Within PBE0, ordered In₀.₅Ga₀.₂₅Al₀.₂₅P₀.₇₅As₀.₂₅ (space group Cm) is found to have a calculated minimum direct band gap of 2.457 eV. ordered CuLuS₀.₅Te₁.₅ (space group C2) was studied in HSE06 hybrid DFT, where its calculated bandgap energy equals 0.68 eV. LiCaTeI (space group R3m) was studied in DFT (PBEsol), where its elastic stiffness coefficient c33 equals 25.46 GPa, its elastic stiffness coefficient c44 equals 2.96 GPa, its polycrystalline Poisson's ratio ν (Hill average) equals 0.411, its polycrystalline longitudinal sound velocity equals 2.574 km/s, its isotropic aggregate V_S equals 1.002 km/s and its θ_D^el equals 100.0 K. Within DFT-LDA, In3Ga2Al2Sb7 (space group I-4m2) is found to have a mean atomic volume of 30.4 Å³/atom. TlYTe2 (space group R3m) was studied in BLYP, where its CBM effective mass equals 0.57 m_e. Zn₃STe₂ (space group P6₃mc) was studied in r2SCAN meta-GGA, where its mean atomic volume equals 25.5 Å³/atom. ordered HgPbAs₀.₅PSb₀.₅ (space group C2) was studied in HSE06 hybrid DFT, where its E_f equals 0.14 eV per atom. As measured, unstrained HfO2 (monoclinic, P21/c) has a smallest direct gap of 5.61 eV (powder, 300 K, diffuse reflectance). monoclinic HfO2 (space group P21/c) (+1% biaxial strain in the (010) plane) was studied in DD-PBE0, where its calculated minimum direct band gap equals 6.083 eV. Within DFT (PBEsol), nickel metasilicate (space group R-3) is found to have a max. atomic spin moment m_s of 1.573 Bohr magnetons. Within HSE06+D3(BJ), carbon bisulfide (space group C2/c) is found to have a mean atomic volume of 26.3 Å³/atom. Within HSE06 hybrid DFT, ordered Cd₀.₂Hg₀.₄Zn₀.₄Se (space group R3m) is found to have a calculated bandgap energy of 0.68 eV. Within HSE06 hybrid DFT, ZrTiSi (space group I4/mmm) is found to have an E_f of -0.82 eV per atom. Within DFT (PBEsol), BaPd2Sb (space group R-3m) is found to have a θ_D^el of 201.2 K. NaBaSeF (space group P4/nmm) was studied in N12, where its lowest q = 0 optical phonon frequency ν_opt (minus sign if imaginary) equals 57.59 cm-1, its one-third of the trace of the high-frequency dielectric tensor equals 4.033 and its mean long-wavelength refractive index equals 2.008. SrGaBS₄ (space group P4/nbm) was studied in r2SCAN0, where its mean atomic volume equals 22.5 Å³/atom. Within HSE12, ScInAlN₃ (space group P3m1) (ε = -2.25% along [1-100], all other strain components zero) is found to have a calculated bandgap energy of 3.17 eV. Within DFT (PBEsol), ordered Cs₀.₅Na₀.₅SnCl₃ (space group R3) is found to have a directionally averaged hole effective mass (harmonic mean) of 0.516 m_e, an elastic stiffness coefficient c11 of 16.23 GPa, an elastic stiffness coefficient c12 of 12.87 GPa, an elastic stiffness coefficient c13 of 11.37 GPa and an elastic stiffness coefficient c33 of 15.69 GPa. Within HSE06 hybrid DFT, SrLaSi₂ (space group Cmcm) is found to have an E_f of -0.66 eV per atom. Na3LiH4 (space group Pm-3m) was studied in DFT-LDA, where its CBM effective mass equals 0.66 m_e. KNa₂Ag₃SbP (space group R3m) was studied in rev-vdW-DF2, where its CBM effective mass equals 0.22 m_e. InGa3As3N (space group Pm) was studied in r2SCAN meta-GGA, where its mean atomic volume equals 20.7 Å³/atom. Ni₂CuAl₃ (space group Cmmm) was studied in r2SCAN meta-GGA, where its largest Al–ligand distance in the first coordination shell equals 2.915 Å. Within DFT (PBEsol), BaAsH (space group R3m) is found to have an E_f of -0.75 eV per atom. Experiment gives ZrSb2 (Pnnm) a volume of 24.13 Å³/atom (diffraction). zirconium diantimonide (space group P4/nmm) was studied in MS1, where its mean atomic volume equals 24.2 Å³/atom.